Calculated properties

Calculations on rhombohedral Pt3Ba2 [R-3m, #166] with GGA-PBEsol yield a volume of 27.3 Å³ per atom.

With SevenNet-l3i5 (machine-learned potential), we obtain for monoclinic ZnMgHg4SeTe5 [Cm, #8] a volume of 34.2 Å³ per atom.

Experimentally, Rh3Ta (Pm-3m) has a volume of 14.38 Å³/atom (diffraction). With r²SCAN, we obtain for hexagonal Rh3Ta [P63/mmc, #194] a volume of 14.4 Å³ per atom.

As measured, unstrained TiBaO3 (R3m) has a volume of 12.84 Å³/atom (diffraction). With rigid-ion Morse (force field), we obtain for rhombohedral TiBaO3 (+1.5% uniaxial strain along [11-20]) (remark: doubtful) a volume of 12.9 Å³ per atom.